crystal	space group	system	measured	functional	remark	result
copper phosphide Cu$_2$P	P4/nmm	(101) face, 12.2 Å thick film	-	GGA-PBEsol	-	surface energy 0.8 J/m2
Co-Cu-Al compound CoCu$_5$Al	R3m	(11$\bar{2}$0) face, 6.4 Å thick film	-	GGA-PBEsol	-	net magnetic moment 0.2 μB/atom
3R-LaCuO$_2$	-	Li$_\text{Cu}$, 1/8 substitution	-	GAM	doubtful: it includes the strain energy of another functional's geometry	substitution energy -1.6 eV
Ca-Ru-Pd-Ga compound CaRuPd$_2$Ga$_4$	R$\bar{3}$m	-	-	DFT-LDA	-	density of states within about 0.4 eV of the Fermi level 0.415 states/eV per atom
Ti-Nb-Ru compound Ti$_4$NbRu$_5$	P4/mmm	(110) face, 8.7 Å thick film	-	BLYP	-	work function 3.7 eV
Y-Hf-Pt compound YHfPt$_6$	P4/mmm	v$_\text{Y}^{0}$, 32-atom supercell	-	GGA-PBEsol	-	density of states within about 0.4 eV of the Fermi level 0.630 states/eV per atom
BaGa2Ge2	I4/mmm	(100) surface, 17.8 Å film	-	WC	-	work function 3.7 eV
Cs$_2$Al$_2$P$_2$S	C2/m	(010) face, 9.9 Å thick film	-	HSE06 hybrid DFT	-	surface energy 0.4 J/m2
SnGe$_3$Si$_2$N$_8$	C2/m	v$_\text{Ge}^{0}$ (6-fold site), 28-atom cell, chemical potentials of the pure elements	-	PBEsol+D3(BJ)	doubtful: it includes the strain energy of another functional's geometry	formation energy 7.2 eV
Hf-Ir-Sn compound HfIrSn	F$\bar{4}$3m	-	-	PET-OMat-S (machine-learned potential)	-	volume 21 Å³/atom
Sr$_6$GeN$_2$	C2/m	-	-	r2SCAN meta-GGA	-	volume 32 Å³/atom
titanium vanadium tantalum germanide TiV$_2$Ta$_3$Ge$_3$	Amm2	-	-	r2SCAN meta-GGA	-	mean distance from V to its 12 nearest neighbours 2.826 Å
InSb-IV	Cmcm	S$_\text{Sb}$ (6-fold site), 1/12 substitution	-	HSE06 hybrid DFT	-	substitution energy -0.7 eV
Sc$_3$Al$_3$N$_2$O$_6$	C2/m	v$_\text{Sc}^{0}$ (6-fold site), 28-atom cell, chemical potentials of the pure elements	-	MS0	doubtful: it includes the strain energy of another functional's geometry	formation energy 9.3 eV
cesium carbide CsC	Pnma	(010) face, 7.4 Å thick film	-	vdW-DF2	doubtful: the cells may differ in a second way, such as a distortion that only some of them made, so their differences needn't come from the stated change	ionization energy 3.3 eV
LaCoPO	P4/nmm	-	ordered moment = 0.295 μB (powder, for Co, dc magnetisation in the ferromagnetic phase)	HSE06 hybrid DFT	-	density of states within about 0.2 eV of the Fermi level 0.163 states/eV per atom; spin polarisation near the Fermi level 34.82 %; largest spin moment on one atom 0.748 μB
Mg-La-Rh compound MgLaRh$_4$	F$\bar{4}$3m	v$_\text{Mg}^{0}$, 24-atom cell, chemical potentials of the pure elements	-	r2SCAN meta-GGA	-	formation energy 1.5 eV
Zr-Cu-In compound ZrCu$_9$In$_2$	R$\bar{3}$m	v$_\text{In}^{0}$, 36-atom supercell	-	BEEF-vdW	-	density of states within about 0.4 eV of the Fermi level 0.457 states/eV per atom
iron lead germanide Fe$_3$PbGe$_2$	P6/mmm	-	-	GGA-PBEsol	-	density of states within about 0.4 eV of the Fermi level 1.073 states/eV per atom; spin polarisation near the Fermi level -50.70 %; largest spin moment on one atom 1.244 μB
Hf10Ga6C	P-31m	neutral Hf-on-Ga antisite, 34-atom cell	-	r2SCAN meta-GGA	-	density of states within about 0.4 eV of the Fermi level 0.664 states/eV per atom
W$_2$Mo$_2$NbCrC$_6$	Cm	-	-	MS-B86bl	-	calculated band gap 0.0 eV
Ga13Si2Al5B5As25	Cm	middle pair	-	HSE06 hybrid DFT	-	calculated widest gap near the Fermi level 1.303 eV; calculated gap between filled and empty levels 0.000 eV
rubidium chromium chloride Rb$_2$CrCl$_4$	I4/mmm	(100) face, 9.9 Å thick film	-	r2SCAN meta-GGA	-	density of states within about 0.2 eV of the Fermi level 0.131 states/eV per atom; spin polarisation near the Fermi level 100 %; largest spin moment on one atom 3.696 μB
beryllium phosphide BeP$_2$	C2/c	-	-	HSE06 hybrid DFT	-	calculated widest gap near the Fermi level 1.539 eV; calculated gap between filled and empty levels 1.539 eV